| Compound | Symmetry | Case | Method | Remark | Result | experimental value |
|---|---|---|---|---|---|---|
| Ag3HgO8P2 | C2/m, monoclinic | - | r2SCAN meta-GGA | the magnetic order is undecided | magnetic moment 0.07 μB per atom | - |
| LiRu2Si2 | I4/mmm, tetragonal | - | DFT (PBE) | - | formation energy -0.39 eV per atom | - |
| Cl2OS | Pnma, orthorhombic | - | r2SCAN+D4 | - | magnetic moment 0.00 μB per atom | - |
| FeO4Ta | I41md, tetragonal | - | r2SCAN+U | - | largest altermagnetic splitting 0.60 eV; mean altermagnetic splitting 0.108 eV | - |
| MnNbO6Ra2 | I4/mmm, tetragonal | - | r2SCAN+U+rVV10 | - | magnetic moment 0.00 μB per atom | - |
| ClCoI | I212121, orthorhombic | - | r2SCAN+U | - | volume 33.7 Å³ per atom | - |
| Ag2Ca2Sr | Cmmm, orthorhombic | - | r2SCAN meta-GGA | - | volume 32.5 Å³ per atom | - |
| BrCl2P | Pnma, orthorhombic | - | r2SCAN+D4 | - | formation energy -0.70 eV per atom | - |
| B2H8Mg | P-3m1, trigonal | - | vdW-DF-cx | - | magnetic moment 0.00 μB per atom | - |
| MgAl2H8 | P1 | no spin | vdW-DF-cx | - | volume 10.1 Å³ per atom | - |
| LiO3V | Pnma, orthorhombic | - | r2SCAN+rVV10 | - | bulk modulus 62 GPa | - |
| SSiZr | P4/nmm, tetragonal | - | r2SCAN+rVV10 | - | magnetic moment 0.00 μB per atom | - |
| ε-Bi2O3 | Pccn, orthorhombic | - | r2SCAN meta-GGA | - | density 8.51 g/cm³; energy above competing phases -48 meV/atom; cohesive energy 3.90 eV/atom | Bi2O3 (monoclinic, P21/c): cohesive energy = 3.573 eV per atom (0 K); Bi2O3 (α, P21/c): density = 9.39 g/cm³ |
| AgF3Ni | Pm-3m, cubic | - | DFT (PBE) | - | magnetic moment 0.00 μB per atom | - |
| Li5Fe4O9 | I-4m2 | - | r2SCAN+U | - | volume 11.1 Å³ per atom | - |
| F6HgMgRb2 | R-3m, rhombohedral | - | r2SCAN meta-GGA | - | density 5.05 g/cm³; energy above competing phases 41 meV/atom; cohesive energy 3.72 eV/atom | - |
| aragonite-type BLaO3 | - | - | r2SCAN meta-GGA | - | magnetic moment 0.00 μB per atom | - |
| I2Mg2Se | P-3m1, trigonal | - | HSE06 hybrid DFT | - | calculated band gap 3.35 eV | - |
| Sr2FeTiO6 | R-3m | - | r2SCAN meta-GGA | - | density 5.33 g/cm³; energy above competing phases 29 meV/atom; cohesive energy 5.84 eV/atom | - |
| Cs2I4Mn | I-42m, tetragonal | - | r2SCAN+U+rVV10 | - | volume 46.3 Å³ per atom | - |
| PuNi3-type Ni3Y | - | - | r2SCAN meta-GGA | - | density 7.79 g/cm³; energy above competing phases -3 meV/atom; cohesive energy 4.87 eV/atom; states at Fermi level 0.72 per eV per atom | - |
| AgCaCuF6 | R-3, rhombohedral | - | r2SCAN meta-GGA | - | volume 14.6 Å³ per atom | - |
| CoLi4O4 | Cmcm, orthorhombic | - | DFT (PBE) | - | largest atomic moment 2.83 μB; magnetisation 0.00 T; lead of parallel spins over the best other order -69 meV per magnetic atom | - |
| AgF4Na | C2/m, monoclinic | - | a learned potential, on a structure that the potential relaxed and DFT didn't | - | volume by a learned potential, on a structure that it relaxed and DFT didn't 14.29 Å³ per atom; formation energy by a learned potential, on a structure that it relaxed and DFT didn't -1.702 eV per atom; energy above rivals by a learned potential, on a structure that it relaxed and DFT didn't 23 meV per atom | AgF4Na (I4/mcm): volume = 13.50 Å³/atom (diffraction) |